Computed values

Compound; Space group; System; Theory; Remark; Result; observed
Pt2Pb7Sn; #8; ε_biax = -1% in the (001) plane; GGA-PBEsol; -; "energy relative to the unstrained cell 1.791 meV/atom; mean in-plane stress, positive in tension -1.070 GPa"; -
Tm2MnSi3; #194; -; GGA-PBE; -; energy of formation -0.59 eV per atom; -
IrSe2; #136; -; GGA-PBE; -; volume 21.3 Å³ per atom; IrSe2 (Pnma): volume 19.35 Å³/atom (diffraction)
KAs4O6I; #191; +1.5% biaxial strain in (0001), no Poisson relaxation; GGA-PBE; -; "mean distance to the nearest neighbour 2.128 Å; shortest distance from As to its first shell of neighbours 1.854 Å; longest distance from As to its first shell of neighbours 1.854 Å"; -
cubic AlP; -; -; GGA-PBEsol; -; bulk modulus 87 GPa; bulk modulus 95 GPa
ZnSnBi2; #160; -; GGA-PBEsol; -; volume 33.8 Å³ per atom; -
SnGe2SiO8; #6; uniaxial strain ε = -4.5% along [010]; PBE+D3; -; calculated smallest direct gap 1.948 eV; -
LuNbO4; #115; pressure: 10 GPa; GW (G0W0 from PBE); doubtful: the step to a band edge, which was taken from another method's bands, may not hold here; calculated smallest direct gap 1.322 eV; -
face-centered cubic Ru; -; -; GGA-PBE; -; volume 14.0 Å³ per atom; Ru (P63/mmc): volume 13.57 Å³/atom (diffraction)
LiAgSe; #129; ε_biax = +2% in the (001) plane; MACE-MPA-0 (machine-learned potential); -; "energy relative to the unstrained cell 3.249 meV/atom; mean in-plane stress, positive in tension 1.336 GPa"; -
ordered Ta0.75Nb0.25S2; -; isolated sheet, under an in-plane biaxial strain of +2%; GGA-PBEsol; -; work function 6.07 eV; -
ScInB2O6; #148; -; PET-MAD-S 1.6 (machine-learned potential); -; volume 10.2 Å³ per atom; -
Mg2MnRhNi4C2; I4/mmm; -; GGA-PBEsol; not the ground state; "density of states at the Fermi level 0.586 states/eV per atom; spin polarisation near the Fermi level 8.95 %"; -
Ag2I3; R-3c; at 2 GPa; GGA-PBE; -; change in volume -5.759 %; -
ordered HgS0.75Se0.25; #156; same cell size and shape as Cd4S3Se; SevenNet-l3i5 (machine-learned potential); -; "shear modulus (Hill average) 11.38 GPa; Young's modulus (Hill average) 31.93 GPa; elastic constant C11 70.43 GPa; elastic constant C12 50.01 GPa; elastic constant C13 42.30 GPa; elastic constant C33 79.78 GPa"; -
δ′-NbN; P63/mmc; +2% biaxial strain in the (0001) plane; r²SCAN; -; strain normal to the (0001) plane -0.980 %; -